PBE+D3(BJ) run on SnTiS4 (P-3m1), biaxially strained by +1.6% in the (0001) plane, cell otherwise fixed finished: calculated direct band gap = 0.450 eV
HSE06@PBE run on CdCaF4 (P4/nmm) finished: calculated direct band gap = 4.900 eV
HSE06@PBE run on GaB2N2P (P3m1), at a pressure of 15 GPa finished: calculated direct band gap = 2.548 eV
DFT-PBE run on Si2GeN4 (P1), -0.5% strain applied along the [010] axis finished: calculated direct band gap = 3.848 eV
HSEsol run on TaLaO4 (Cmmm) finished: calculated direct band gap = 4.183 eV
DFT-PBEsol run on Ga3InO6 (Cm), -1.6% biaxial strain parallel to (100) finished: calculated direct band gap = 1.859 eV [experiment: In0.5Ga1.5O3 (alloy, monoclinic beta-Ga2O3 type (dominant), C2/m): band gap 4.55 eV (film)]
DFT-PBEsol run on SiGe (R3m) finished: calculated direct band gap = 0.393 eV
revPBE+D3(BJ) run on chalcopyrite GaAgSe2 (I-42d), -1.6% strain applied along the [100] axis finished: calculated direct band gap = 0.352 eV [experiment: unstrained GaAgSe2 (I-42d): band gap 1.83 eV]
WC run on GaS, nanosheet finished: calculated direct band gap = 2.812 eV
GW (G0W0@PBE) run on wurtzite AlN, +1.6% biaxial strain parallel to (10-10) finished: calculated direct band gap = 5.487 eV [experiment: unstrained AlN (P63mc): band gap 6.02 eV (298 K, direct)]
PBEsol+D3(BJ) run on CdS (P63mc) finished: calculated direct band gap = 0.923 eV [experiment: CdS (sphalerite, F-43m): band gap 2.4 eV]
DFT-PBEsol run on NaOH (Pbcm) finished: calculated direct band gap = 3.360 eV
HSE06+D3(BJ)-ATM run on Sn2ZrHfS8 (Pm) finished: calculated direct band gap = 1.965 eV
PW91 run on rutile TiO2 (P42/mnm) finished: calculated direct band gap = 1.833 eV [experiment: smallest direct gap 3.2 eV (rutile)]
GW (G0W0@PBE) run on cubic AlSb, -2% strain applied along the [111] axis finished: calculated direct band gap = 1.910 eV [experiment: unstrained AlSb (F-43m): smallest direct gap 2.3 eV (300 K)]
GW (G0W0@PBEsol) run on Zr2N2O (I4/mmm), at a pressure of 4.5 GPa finished: calculated direct band gap = 3.033 eV
HSE06@PBE run on Ga5AlP6 (Cm) finished: calculated direct band gap = 2.434 eV
GW (G0W0@PBE) run on WO3 (P4/nmm), +2.25% uniaxial strain along [001], other dimensions held finished: calculated direct band gap = 1.159 eV [experiment: unstrained WO3 (P21/c): smallest direct gap 3.5 eV (direct optical gap, photoelectrochemical)]
r²SCANh run on Rb5Cl4I (P4/mmm), at a pressure of 0.5 GPa finished: calculated direct band gap = 5.143 eV
RPBE run on GeSi3 (R3m), -1.2% biaxial strain in the (0001) plane finished: calculated direct band gap = 1.338 eV
HSE06@PBE run on LiAgP2S6 (C2), -1.5% biaxial strain in the (010) plane finished: calculated direct band gap = 2.690 eV
HSE06@PBE run on Hf2PbBaO6 (Pmm2) finished: calculated direct band gap = 5.072 eV
PBE0@PBE run on Zn8S2Se3Te3 (Pm), biaxially strained by -4.5% in the (001) plane, cell otherwise fixed finished: calculated direct band gap = 2.017 eV
DFT-PBE run on Al3GaP3As (Pmm2), lattice fixed to that of InAl3P3As finished: calculated direct band gap = 1.606 eV